First-principles data

We ran r2SCAN+D3(BJ) on HfPd₃ (R-3m, no. 166) and found that its V/N is 15.5 A^3/atom. In the lab, HfPd3 (P63/mmc) shows a volume of 15.57 Å³/atom (diffraction). We ran r2SCAN meta-GGA on Zr₄TiSn₃O₁₆ (Pmm2, no. 25) and found that its V/N is 12.3 A^3/atom. We ran DFT (PBEsol) on Cu₃AgGa₂Al₂Te₈ (C2, no. 5) and found that its V/N is 27.6 A^3/atom. We ran r2SCAN meta-GGA on rock-salt SnTe (Fm-3m) and found that its V/N is 32.3 A^3/atom. In the lab, it shows a volume of 31.45 Å³/atom (diffraction). When AgNCS (P2₁/m, no. 11) is calculated with rev-vdW-DF2, the V/N is 18.4 A^3/atom. When AgNCS (C2/c) is measured, the volume is 18.00 Å³/atom (293 K, diffraction). When scheelite-type LuVO₄ is calculated with r2SCAN meta-GGA, the V/N is 11.3 A^3/atom. When LuVO4 (I41/amd) is measured, the volume is 12.80 Å³/atom (298 K, diffraction). We ran HSE06 hybrid DFT on Sr₄Li₃AgTe₄F₄ (I-42m, no. 121) and found that its V/N is 22.3 A^3/atom. We ran SOGGA on Lu₄Te₂SeS (P2/m, no. 10) and found that its V/N is 22.9 A^3/atom. When La₂Au₃AgAl₄ (P-4m2, no. 115) is calculated with r2SCAN+SOC, the V/N is 20.8 A^3/atom. When TaTi₅In₂ (I4/mmm, no. 139) is calculated with r2SCAN meta-GGA, the V/N is 18.2 A^3/atom. When Zr₅C₄N (Immm, no. 71) is calculated with PET-OMat-S (machine-learned potential), the V/N is 12.9 A^3/atom. When Cd3Zn2SeTe4 (Cm) is calculated with PET-MAD-S 1.6 (machine-learned potential), the V/N is 31.2 A^3/atom. We ran r2SCAN meta-GGA on Cs3TlGa2O6 (C2/m) and found that its V/N is 15.9 A^3/atom. When Y₃N₂ (R-3m, no. 166) is calculated with r2SCAN meta-GGA, the V/N is 18.5 A^3/atom. When Hf₃Zr₂WSi₆C₁₂ (P31m, no. 157) is calculated with PET-OMat-S (machine-learned potential), the V/N is 13.1 A^3/atom. When Li₂RaGeSe₄ (I-42m, no. 121) is calculated with DFT (PBEsol), the V/N is 26.0 A^3/atom.